Computed values

According to optB88-vdW, PdTe2 [P-3m1] (+1.12% shear strain between [1-100] and [0001]) has a N(E) within ~0.2 eV of EF of 0.535 states/eV per atom, an E(ε) − E(0) of -0.411 meV atom⁻¹ and a τ of -0.116 GPa.
At the PBEsol level, KYCu10 [P6/mmm] shows an enthalpy of formation of 0.05 eV per atom.
At the GFN1-xTB (tight binding) level, ordered Zr0.25Ti0.75O2 [Cmmm] shows a frequency of the lowest Γ-point optical mode (negative values denote imaginary frequencies) of -180.9 cm-1.
According to PBE, Cd3SeTe2 [P-3m1] (at 1 GPa) has a unit-cell parameter a of 4.182 Å, a lattice parameter c of 10.41 Å, a volumetric mass density of 7.070 g/cm³, an average nearest-neighbor distance of 2.949 Å and an average of the 6 shortest interatomic distances from the Cd site of 2.975 Å.
In experiments on GeS (orthorhombic, Pnma), the formation enthalpy is -69 kJ/mol. At the r²SCAN+rVV10 level, germanium(II) sulfide (GeS) [F-43m] shows an enthalpy of formation of 0.13 eV per atom.
According to r²SCAN+D3(BJ)-ATM, ordered TiSe0.5S0.5 [P-6m2] has a N(E) within ~0.2 eV of EF of 0.580 states/eV per atom and an avg. Fermi velocity vF of 2.399 10⁵ m/s.
According to PBE, cubic CsSnBr3 [Pm-3m] (+2% uniaxial strain along [110]) has a frequency of the lowest Γ-point optical mode (negative values denote imaginary frequencies) of -45.65 cm-1.
At the PBEsol level, cinnabar HgTe [P3121] (at 4 GPa) shows a frequency of the lowest Γ-point optical mode (negative values denote imaginary frequencies) of 34.06 cm-1.
According to PBE, platinum dibismuthide (PtBi2) [P31m] has an enthalpy of formation of -0.22 eV per atom.
According to PBE, SbAlP2 [R3m] has a volumetric mass density of 3.263 g/cm³, an average nearest-neighbor distance of 2.440 Å, a unit-cell parameter a of 3.881 Å, a lattice parameter c of 24.66 Å and an average of the 4 shortest interatomic distances from the Sb site of 2.911 Å.
At the r2SCAN level, barium triselenide (BaSe3) [P-421m] (+2.25% (001) biaxial strain) shows an E(ε) − E(0) of 6.484 meV atom⁻¹ and an avg. in-plane stress (+ = tension) of 1.600 GPa.
At the PBE level, Ba2Ru2N3F3 [Fmm2] (-0.8% uniaxial strain along [100]) shows a unit-cell parameter a of 7.694 Å, a unit-cell parameter b of 14.00 Å, a lattice parameter c of 7.257 Å, a volumetric mass density of 4.894 g/cm³, an average nearest-neighbor distance of 2.230 Å and a shortest bond length from Ru to its first coordination sphere of 1.741 Å.
According to PBE, BaScInSi2 [Cmmm] (-1.2% (001) biaxial strain) has a N(E) within ~0.2 eV of EF of 0.534 states/eV per atom and an avg. in-plane stress (+ = tension) of -0.789 GPa.
At the r²SCAN+rVV10 level, ilmenite-type SnMnO3 shows a theoretical lowest direct band-gap energy E_dir of 0.785 eV.
Experimentally, ZnO (P63mc) has a volume of 11.90 Å³/atom (293 K, diffraction). At the SevenNet-l3i5+D3(BJ) (machine-learned potential) level, zinc(II) oxide (ZnO) [F-43m] shows a V/N of 12.1 Å3/atom.
According to PET-MAD-S 1.6 (machine-learned potential), KZnLaH6 [P3m1] has a V/N of 11.1 Å3/atom.
According to MACE-MPA-0 (machine-learned potential), θ-aluminium oxide has a frequency of the lowest Γ-point optical mode (negative values denote imaginary frequencies) of 186.2 cm-1.
At the PBE+D3 level, calcium carbonate (CaCO3) [Pnma] ((001) plane strained biaxially by +2.4%, remaining dimensions unchanged) shows a theoretical energy band gap of 4.76 eV.
At the WC level, caesium bismuthide (Cs3Bi) [Fm-3m] (at the lattice parameters of Cs3Sb) shows a harmonic mean of the directional hole effective masses of 0.636 m_e.
At the PBEsol level, strontium digallide (SrGa2) [P6/mmm] shows a N(E) within ~0.2 eV of EF of 0.452 states/eV per atom and an avg. Fermi velocity vF of 5.515 10⁵ m/s.
At the PET-OMat-S (machine-learned potential) level, Pb2MgMoO6 [I4/m] (-1% (001) biaxial strain) shows a V/N of 12.9 Å3/atom.
According to PBEsol, a sheet of VSnS4 (+2% uniaxial strain in its plane, at right angles to a shortest lattice vector) has a magnetic moment of 0.11 μB per atom.
At the PBE level, ordered Ge0.5Si0.5O2 [Cm] shows a unit-cell parameter a of 9.907 Å, a unit-cell parameter b of 10.50 Å, a lattice parameter c of 5.140 Å, a volumetric mass density of 2.382 g/cm³, an average nearest-neighbor distance of 1.672 Å and a conventional unit-cell parameter β of 120.8 deg.
Experimentally, unstrained CuRh2O4 (I41/amd) has a volume of 10.76 Å³/atom (295 K, diffraction). According to MACE-MPA-0 (machine-learned potential), cubic spinel CuRh2O4 (+0.5% (001) biaxial strain) has a V/N of 11.4 Å3/atom.
According to r2SCAN, ordered InP0.25As0.5Sb0.25 [Amm2] (under uniaxial strain of -0.8% in the [010] direction) has an E(ε) − E(0) of 0.442 meV atom⁻¹ and an applied uniaxial stress (σ > 0 for tension) of -0.605 GPa.
Measurements on unstrained InP (F-43m) find a Young's modulus of 95 GPa (polycrystal). Measurements on unstrained InP (zincblende, F-43m) find a shear modulus of 36.5 GPa (isotropic polycrystal average). According to LDA, indium(III) phosphide (InP) [P63mc] (at the lattice parameters of InAs) (remark: doubtful) has a polycrystalline shear modulus in the Voigt-Reuss-Hill approximation of 30.13 GPa, a VRH-averaged elastic modulus E of 71.92 GPa, an elastic constant C11 of 83.96 GPa, an elastic constant C12 of 23.14 GPa, an elastic constant C13 of 11.03 GPa and an elastic constant C33 of 93.49 GPa.
According to LDA, CdIn2GeO4 [P-3m1] (at the lattice parameters of CdIn2SnO4) has a Fermi-level density of states of 0.235 states/eV per atom.
According to PBE0@PBE, CaMg2PBi [P3m1] (+3.6% (11-20) biaxial strain) has a theoretical lowest direct band-gap energy E_dir of 1.403 eV.
According to PET-MAD-S 1.6 (machine-learned potential), Nb3S4 [P63/m] has a polycrystalline shear modulus in the Voigt-Reuss-Hill approximation of 52.56 GPa, a VRH-averaged elastic modulus E of 130.8 GPa, an elastic constant C11 of 135.9 GPa, an elastic constant C12 of 40.17 GPa, an elastic constant C13 of 64.75 GPa and an elastic constant C33 of 171.3 GPa.
At the PET-OMat-S (machine-learned potential) level, Mg7S6Se [Imm2] (remark: without LO-TO splitting) shows a maximum zone-center phonon frequency (no LO-TO splitting) of 394 cm-1.
According to PBE, Au2Cu2InSn [I4mm] has a V/N of 18.7 Å3/atom.
According to r²SCAN+SOC, rutile tungsten(IV) oxide [P42/mnm] (-2% (110) biaxial strain) has a N(E) within ~0.2 eV of EF of 0.206 states/eV per atom.